DFT results

BaSr2O3 (space group P-3m1) | PBEsol | bulk elastic modulus: 87 GPa
InAl2Ga2As5 (space group Imm2) | PET-MAD-S 1.6 (machine-learned potential) | bulk elastic modulus: 64 GPa
rhombohedral TiNbC (space group #160) | PET-OMAD-S (machine-learned potential) | bulk elastic modulus: 165 GPa
W3Si2Ge4 (space group C2) | PBEsol | bulk elastic modulus: 203 GPa
orthorhombic WV3C4 (space group #25) | PBEsol | bulk elastic modulus: 321 GPa
rhombohedral ordered Mg0.5Hg0.5S (space group #160) | PBEsol+D3(BJ) | bulk elastic modulus: 63 GPa
Al4As3Sb (space group P-4m2) | PET-OMAD-S (machine-learned potential) | bulk elastic modulus: 61 GPa
tetragonal CaSc2Ir3 (space group #123) | HSE06 | bulk elastic modulus: 138 GPa
tetragonal KN3 (space group #123) | SevenNet-l3i5+D3(BJ) (machine-learned potential) | bulk elastic modulus: 27 GPa; vs expt.: KN3 (I4/mcm): bulk modulus 18.6 GPa (powder, X-ray equation of state)
CdGa4Sb4Se (space group R3m) | PBEsol | bulk elastic modulus: 51 GPa
tetragonal BaCoCu2O4 (space group #123) | CHGNet 0.3.0 (machine-learned potential) | bulk elastic modulus: 63 GPa
MgHg2Cl6 (space group C2/m) | rVV10 | bulk elastic modulus: 24 GPa
trigonal ordered Ga0.25Al0.75P0.75Sb0.25 (space group #156) | PBEsol | bulk elastic modulus: 74 GPa
tetragonal ordered Ba2.5Sr0.5Zn (space group #139) | PBEsol | bulk elastic modulus: 14 GPa
Ti2V2W3 (space group R-3m) | SevenNet-0 (machine-learned potential) | bulk elastic modulus: 210 GPa
NaBC (space group P-6m2) | PBEsol+D3(BJ) | bulk elastic modulus: 147 GPa
tetragonal ScPdAg (space group #107) | PET-OMat-S (machine-learned potential) | bulk elastic modulus: 98 GPa
Ga3PAsSb (space group Cm) | PET-OMat-S (machine-learned potential) | bulk elastic modulus: 57 GPa
cubic MoV (space group #221) | LDA | bulk elastic modulus: 255 GPa
cubic Ba2HfPtO6 (space group #225) | LDA | bulk elastic modulus: 198 GPa
cubic Ni4InSn7 (space group #215) | MACE-MPA-0 (machine-learned potential) | bulk elastic modulus: 74 GPa
orthorhombic ordered Sr3Mg1.5Zn0.5Cu (space group #65) | HSE06 | bulk elastic modulus: 22 GPa
triclinic Cs2KLa3Te3Se3 (space group #1) | PBEsol | bulk elastic modulus: 29 GPa
rhombohedral Ba2CdCu (space group #160) | MACE-MPA-0 (machine-learned potential) | bulk elastic modulus: 10 GPa
orthorhombic VAg3Au (space group #63) | PBEsol (remark: not the ground state; doubtful) | bulk elastic modulus: 148 GPa
hexagonal Zr6BSi2 (space group #189) | PBEsol | bulk elastic modulus: 136 GPa
GaAs2 (space group Pa-3) | PET-OMAD-S (machine-learned potential) | bulk elastic modulus: 66 GPa
monoclinic BeZn3Te2S2 (space group #5) | PBEsol | bulk elastic modulus: 65 GPa
rhombohedral Ag3TaSSe3 (space group #160) | PBEsol | bulk elastic modulus: 26 GPa
tetragonal Ca4AuZn (space group #123) | PBEsol | bulk elastic modulus: 30 GPa
tetragonal TaRuN (space group #129) | PBEsol | bulk elastic modulus: 320 GPa
hexagonal LiBeBi (space group #186) | PBEsol | bulk elastic modulus: 51 GPa